Calculated properties

NbMoAl10 (P312) | PBEsol | V/N 15.6 A^3/atom
quartz (SiO$_{2}$) (P3$_{1}$21, #152), ε$_{biax}$ = +2% in the (0001) plane | PBE | V/N 13.9 A^3/atom; vs observed: unstrained SiO2 (P3221): volume 12.56 Å³/atom (298 K, diffraction)
Ca$_{6}$Sb$_{3}$Br$_{2}$Cl (P31m, #157) | PBEsol | V/N 34.3 A^3/atom
CrIr$_{3}$ (Pm$\bar{3}$m, #221) | MS2 | V/N 13.5 A^3/atom
Hf$_{5}$ZrN$_{6}$ (P4/mmm, #123) | PBEsol | V/N 11.4 A^3/atom
Au$_{3}$Ag$_{2}$In$_{2}$Sn$_{3}$ (C2/m, #12) | PBEsol | V/N 22.6 A^3/atom
TaGeC$_{2}$ (P6$_{3}$mc, #186) | PET-MAD-S 1.6 (machine-learned potential) | V/N 13.2 A^3/atom
TiAu$_{2}$ (I4/mmm, #139), ε$_{biax}$ = -0.8% in the (001) plane | PBEsol | V/N 16.3 A^3/atom; vs observed: unstrained TiAu2 (I4/mmm): volume 16.74 Å³/atom (diffraction)
CdFeTa$_{2}$O$_{7}$ (Ima2, #46) | PBE+U | V/N 13.0 A^3/atom
Ti6VSiC4 (P-6m2) | PET-OMat-S (machine-learned potential) | V/N 12.2 A^3/atom
CoCuAl$_{5}$ (Cm, #8), ε$_{biax}$ = -1% in the (010) plane | EAM (force field) | V/N 15.0 A^3/atom
MgMnSe$_{2}$ (P$\bar{4}$m2, #115), external pressure of 1 GPa | PBE | V/N 25.2 A^3/atom
ordered ZnS$_{0.5}$Te$_{0.5}$ (R3m, #160), ε$_{biax}$ = -1.6% in the (0001) plane | Stillinger-Weber (force field) | V/N 23.9 A^3/atom
BaSi$_{6}$N$_{8}$ (Imm2, #44), ε$_{biax}$ = +1% in the (100) plane | PBE | V/N 12.4 A^3/atom
LaOs$_{3}$Pb$_{2}$ (P6/mmm, #191), external pressure of 3 GPa | MACE-MPA-0 (machine-learned potential) | V/N 21.0 A^3/atom
ordered Co$_{2}$Ti$_{0.5}$Zr$_{0.5}$Si$_{2}$ (C2/m, #12) | PBEsol | V/N 12.8 A^3/atom
ferruccite (NaBF4) (Cmcm) | PBEsol | V/N 12.0 A^3/atom; vs observed: volume 12.11 Å³/atom (diffraction)
cubic Mn$_{3}$Ga (Fm$\bar{3}$m, #225) | PBE (remark: not the ground state) | V/N 11.9 A^3/atom
HgZnS2 (P63mc), +2.4% uniaxial strain along [11-20] | MACE-MPA-0+D3(BJ) (machine-learned potential) | V/N 22.7 A^3/atom
LiZn$_{2}$Pt (Fm$\bar{3}$m, #225) | SCAN | V/N 13.4 A^3/atom
Mn$_{2}$P (P$\bar{6}$2m, #189) | SevenNet-0 (machine-learned potential) | V/N 11.6 A^3/atom; vs observed: volume 12.26 Å³/atom (diffraction)
rock-salt SnTe | MACE-MPA-0 (machine-learned potential) | V/N 32.7 A^3/atom; vs observed: volume 31.55 Å³/atom (diffraction)
NaF (P6$_{3}$/mmc, #194) | PBE | V/N 15.6 A^3/atom; vs observed: NaF (Fm-3m): volume 12.44 Å³/atom (303 K, diffraction)
Ag$_{2}$Cu$_{2}$PCl (P4mm, #99) | r2SCAN (remark: doubtful: it relaxed to a cell whose proportions differ from the given one's by over 8%) | V/N 18.4 A^3/atom